Crystal  Symmetry  System  Method  Result  observed
L1₀-ordered AuAg  -  +3% axial strain in the [100] direction  PBE+D3(BJ)  electronic DOS in a window of about ±0.2 eV centered on the Fermi energy 0.267 states/eV per atom; average electron speed at the Fermi level 12.84 10⁵ m/s; E$_{strain}$ 3.706 meV/atom; uniaxial tensile stress (negative in compression) 2.138 GPa  -
Zr$_{2}$TiPtSi$_{4}$  Pm  -  DFT (r2SCAN)  shortest Pt–neighbor distance in the first coordination shell 2.412 angstrom; maximum first-shell bond length around platinum 2.625 angstrom  -
Cd$_{2}$Hg$_{3}$ZnTe$_{6}$  P3m1  ordering with P3m1 symmetry, 40% of pairs unlike  PET-OMAD-S (machine-learned potential)  volume per atom 33.4 Å³/atom  -
CuAu-ordered GaInP$_{2}$  -  -  DFT-PBE  Θ$_{D}$ (elastic) 345.8 K  -
PtSnS$_{4}$  -  2D slab  DFT-PBE  computed band gap 1.26 eV  -
ZnTe  -  +2% (111) biaxial strain, out-of-plane dimension fixed  DFT-PBE  E$_{strain}$ 7.012 meV/atom; mean in-plane stress (negative in compression) 1.925 GPa  -
LiTaO3  P4/mbm  -  DFT (r2SCAN)  computed band gap 2.88 eV  LiTaO3 (R3c): band gap = 4.7 eV
BaTi$_{2}$HfO$_{6}$  R3  -  PET-OMat-S (machine-learned potential)  arithmetic mean of the Voigt and Reuss shear moduli 53.10 GPa; modulus of elasticity (Hill average) 141.4 GPa; c$_{11}$ 249.1 GPa; c$_{12}$ 111.6 GPa; c$_{13}$ 91.53 GPa; c$_{33}$ 190.1 GPa  -
ZnCd2F2Br4  Pmmm  -  DFT (r2SCAN)  electron effective mass 0.30 mₑ  -
wurtzite GaP  P6$_{3}$mc  -  DFT-PBE  volume per atom 21.0 Å³/atom  GaP (F-43m): volume = 20.24 Å³/atom (diffraction)
Ru$_{11}$Rh  Pmm2  -  RPBE  volume per atom 14.0 Å³/atom  -
WAl  Cmmm  -  DFT (r2SCAN)  volume per atom 15.2 Å³/atom  -
Cu2GaInSe4  I-4  +1.2% biaxial strain in the (001) plane  PET-OMat-S (machine-learned potential)  E$_{strain}$ 1.295 meV/atom; mean in-plane stress (negative in compression) 0.725 GPa  -
Pt2Al  P-3m1  on the lattice of Ni2Al  DFT (LDA)  computed band gap 0.00 eV  -
TiSnS$_{4}$  P$\bar{3}$m1  -  PBE+D3(BJ)  arithmetic mean of the Voigt and Reuss shear moduli 26.10 GPa; modulus of elasticity (Hill average) 64.29 GPa; c$_{11}$ 138.9 GPa; c$_{12}$ 32.05 GPa; c$_{13}$ 12.48 GPa  -
WRuIrPt  Pmm2  -  MACE-MPA-0 (machine-learned potential)  ΔE$_{f}$ -0.17 eV per atom  -
CuSbF$_{2}$Br$_{2}$  P4mm  -  revPBE+D3(BJ)  computed band gap 0.00 eV  -
full-Heusler MnNi$_{2}$Sb  -  -  DFT-PBE  electronic DOS in a window of about ±0.4 eV centered on the Fermi energy 0.543 states/eV per atom; near-E$_{F}$ spin polarization -9.89 %; maximum local spin moment 3.321 μ_B  -
NaYMn$_{6}$O$_{8}$  R3  -  DFT (r2SCAN)  magnetic moment 0.00 Bohr magnetons per atom  -
ZrNb$_{3}$C$_{4}$  R$\bar{3}$m  -  DFT (r2SCAN)  electronic DOS in a window of about ±0.2 eV centered on the Fermi energy 0.323 states/eV per atom  -
SnSiGe$_{2}$  P$\bar{4}$m2  -  GFN1-xTB (tight binding)  volume per atom 25.2 Å³/atom  -
TlAlSb2  P-4m2  +1.5% shear strain between [100] and [001]  PET-OMAD-S (machine-learned potential)  lowest optical phonon frequency at Γ (imaginary shown as negative) 38.17 cm⁻¹  -
Al$_{3}$As$_{2}$Sb  Cm  (001) biaxial strain, ε = +2%  DFT-PBEsol  directionally averaged hole effective mass (harmonic mean) 0.201 mₑ; E$_{strain}$ 6.692 meV/atom; mean in-plane stress (negative in compression) 2.141 GPa  -
ScNbO4  P-4m2  at 8 GPa  DFT-PBE  lowest optical phonon frequency at Γ (imaginary shown as negative) -137.5 cm⁻¹  -